compound  symmetry  case  functional  remark  result  measured
Ba2TiSnO6  P4/mmm, tetragonal  lattice fixed to that of Pb2TiSnO6  SCAN  -  calculated energy band gap 2.3 eV  -
NaCl-type InP  -  -  PET-MAD-S 1.6 (machine-learned potential)  -  Hill-averaged shear modulus G_H 49.52 GPa; isotropic Young's modulus in the Voigt–Reuss–Hill (VRH) scheme 122.7 GPa; elastic stiffness c11 158.2 GPa; elastic stiffness c12 38.41 GPa; elastic stiffness c44 43.60 GPa  InP (F-43m): shear modulus 33 GPa; InP (zincblende, F-43m): Young's modulus 93.8 GPa (isotropic polycrystal average)
Ti4Co5Ni  P4/mmm, tetragonal  -  GGA-PBE  -  electron spin polarization in an energy window around E_F -9.50 %  -
OsRh3B8  Amm2  -0.8% biaxial strain in the (001) plane  SevenNet-l3i5 (machine-learned potential)  -  V/N 9 Å³/atom  -
Ag  Fm-3m  -  PET-OMAD-S (machine-learned potential)  -  Hill-averaged shear modulus G_H 40.62 GPa; isotropic Young's modulus in the Voigt–Reuss–Hill (VRH) scheme 108.8 GPa; elastic stiffness c11 148.1 GPa; elastic stiffness c12 94.57 GPa; elastic stiffness c44 53.69 GPa; Poisson's ratio (Voigt–Reuss–Hill average) 0.339  shear modulus 29 GPa (fcc), Young's modulus 82.7 GPa (isotropic), C11 124 GPa (fcc, 298 K), C12 93.7 GPa (single crystal, 300 K, adiabatic), C44 46.1 GPa (A1, single crystal, 298 K, adiabatic), Poisson's ratio 0.38 (298 K)
3C-SiC  -  10 GPa  WC  -  V/N 10 Å³/atom  SiC (F-43m) at ambient pressure: volume 10.35 Å³/atom (diffraction)
Sc2Ge2Te5  P-3m1, trigonal  -  GLLB-SC  doubtful  electron effective mass m* 0.49 m0  -
SrCaHfZrO6  F-43m  -  GGA-PBE  -  calculated energy band gap 3.6 eV  -
rutile-type RuO2  -  under biaxial strain of -2.4% in the (001) plane  r²SCAN  -  lattice parameter a 4.375 angstrom; c-axis lattice parameter 3.167 angstrom; ρ 7.292 g/cm3; mean nearest-neighbour distance 1.904 angstrom; distance from oxygen to the closest atom in its first coordination shell 1.904 angstrom; largest O–ligand distance in the first coordination shell 1.980 angstrom  unstrained RuO2 (tetragonal, P42/mnm): a = 4.51, c = 3.11 Å, density 7.05 g/cm³ (298 K)
PtFe2O4  Imma, orthorhombic  -  r²SCAN  -  magnetic moment per atom 0.0 μB/atom  -
ordered Sc0.6Ga0.4N  R-3m, rhombohedral  -  SCAN  -  calculated smallest direct gap 2.018 eV  -
orthorhombic tridymite (SiO2)  C2221, orthorhombic  -  HSE06@PBE  -  calculated energy band gap 7.3 eV  SiO2 (amorphous, fused silica): band gap 9.0 eV (298 K)
LiCoPbO4  Imma  -  PBE+U  -  V/N 12 Å³/atom  -
ordered Mn3P0.5As1.5  Cmc21, orthorhombic  -  GGA-PBE  -  V/N 14 Å³/atom  -
L10 NiPd  -  -  LDA  -  V/N 12 Å³/atom  -
GeSb  P4/mmm  -  r²SCAN  doubtful: it includes the strain energy of another functional's geometry  formation enthalpy 0.3 eV atom⁻¹  -